rock-salt YSb [Fm-3m], on the lattice of YBi / MACE-MPA-0 (machine-learned potential) (remark: without LO-TO splitting) / highest zone-center phonon frequency: 125 cm-1
L12 Au3Pt [No. 221] / GGA-PBE (remark: doubtful) / density of states within about 0.2 eV of the Fermi level: 0.420 states/eV per atom
AgSe [No. 216] / GGA-PBEsol / lattice constant a: 5.841 Å / density: 6.226 g/cm³ / mean distance to the nearest neighbour: 2.529 Å
α-quartz silica, +2.4% (0001) biaxial strain / PET-MAD-S 1.6 (machine-learned potential) / energy relative to the unstrained cell: 4.040 meV/atom / mean in-plane stress, positive in tension: 2.095 GPa
Nb2ScLaO8 [No. 5], constrained to the LaYNb2O8 lattice / GGA-PBE (remark: doubtful) / hole mass (harmonic mean over directions): 1.786 m_e
Co6TiZnC2 [No. 123] / GGA-PBEsol / density: 8.022 g/cm³ / mean distance to the nearest neighbour: 1.998 Å / lattice constant a: 3.703 Å / lattice constant c: 7.411 Å / mean distance from the Zn site to its 12 nearest neighbours: 2.645 Å
HfMn4Al8 [I4/mmm] / MACE-MPA-0 (machine-learned potential) / formation energy: -0.35 eV/atom
Mo2Ti2Ge3Si5 [No. 38] / GGA-PBEsol / volume: 14.1 Å³/atom
Hf2SrBaO6 [No. 225] / GGA-PBEsol / calculated band gap: 3.59 eV
body-centered cubic titanium / r²SCAN / net magnetic moment: 1.43 μB/atom
SnZrBa2O6 [No. 123], ε = +3% along [001], all other strain components zero / HSE06@PBE / calculated band gap: 3.51 eV; vs experiment: unstrained BaZr0.5Sn0.5O3 (alloy, Pm-3m): band gap = 4.2 eV (UV-vis diffuse reflectance at room temperature)
NiCdLiF6 [No. 163] / r²SCAN / largest spin moment on one atom: 2.210 μB
Ga2Ge2S5, sheet / LDA / work function: 5.74 eV
NiCo4Si10 [No. 166], +2% (0001) biaxial strain / GGA-PBEsol / density of states within about 0.4 eV of the Fermi level: 0.296 states/eV per atom / energy relative to the unstrained cell: 10.86 meV/atom / mean in-plane stress, positive in tension: 6.872 GPa
Mn2CoGaN [P4/mmm] / PET-OMat-S (machine-learned potential) / elastic constant C44: 70.66 GPa
ScSbSe2Te2 [No. 187] / rev-vdW-DF2 / density of states within about 0.2 eV of the Fermi level: 0.707 states/eV per atom
wurtzite cadmium oxide / LDA / bulk modulus: 111 GPa; vs experiment: CdO (Fm-3m): bulk modulus = 150 GPa (powder, high-pressure X-ray diffraction)
W3TaS4Se4 [No. 156] / GGA-PBE (remark: doubtful) / density of states within about 0.4 eV of the Fermi level: 0.189 states/eV per atom
Mn2P [P-62m], no spin / LDA / volume: 10.4 Å³/atom; vs experiment: Mn2P (P-62m): volume = 12.26 Å³/atom (diffraction)
ZrSi2O6 [No. 21], at 12 GPa / GGA-PBEsol / hole mass (harmonic mean over directions): 1.642 m_e
Al4P2AsSb [No. 160] / GFN1-xTB (tight binding) / volume: 22.2 Å³/atom
AlIn2P2As [No. 156], at 0.5 GPa / GGA-PBE / lowest optical phonon at the zone centre (negative if imaginary): 51.00 cm⁻¹
MoWO6 [No. 99] / r²SCAN (remark: doubtful) / hole mass (harmonic mean over directions): 1.639 m_e
C40 tantalum digermanide, -4.5% (10-10) biaxial strain / GGA-PBE / calculated band gap: 0.00 eV; vs experiment: unstrained TaGe2 (C40, P6222): band gap = 0 eV (a metal, no gap)
Pt3Ir3Hf2B2 [No. 99] / GGA-PBE / density: 17.01 g/cm³ / mean distance to the nearest neighbour: 2.228 Å / lattice constant a: 3.971 Å / lattice constant c: 9.538 Å / mean distance from the Ir site to its first shell of neighbours: 2.111 Å
rock-salt NbC [Fm-3m] / GGA-PBE / bulk modulus: 302 GPa; vs experiment: bulk modulus = 320 GPa (298 K, isothermal)
Nb2O5 [Pmm2] / PET-MAD-S 1.6 (machine-learned potential) / volume: 12.4 Å³/atom; vs experiment: Nb2O5 (C2/c): volume = 11.91 Å³/atom (diffraction)
NbTaCN [No. 25] / PET-OMat-S (machine-learned potential) / bulk modulus: 302 GPa
TiAl [P-6m2] / GGA-PBE / bulk modulus: 106 GPa; vs experiment: TiAl (γ, P4/mmm): bulk modulus = 111 GPa
Ga2BN2Sb [No. 156] / r²SCAN+rVV10 / formation energy: -0.10 eV/atom
MoTaHfC3 [No. 12] / r²SCAN (remark: doubtful: it includes the strain energy of another functional's geometry) / energy relative to the Imm2 order: -6.129 meV/atom
Cd3BaTe4 [No. 221] / GGA-PBE / density: 6.028 g/cm³ / mean distance to the nearest neighbour: 3.237 Å / lattice constant a: 6.474 Å / mean distance from the Te site to its 6 nearest neighbours: 3.237 Å